compound	symmetry	system	method	remark	result	experimental value
LaYS3	P3m1	+3.6% uniaxial strain along [0001], other dimensions held	HSE	-	theoretical smallest direct gap 3.234 eV	unstrained LaYS3 (P21/m): band gap = 2.0 eV (at an unstated temperature)
Ge$_5$Si	Imm2	(001)-plane biaxial strain: +1%, cell clamped out of plane	GFN1-xTB (tight binding)	doubtful: the gap is so narrow that the bands may be inverted	hole mass (harmonic mean over directions) 0.217 m_e	-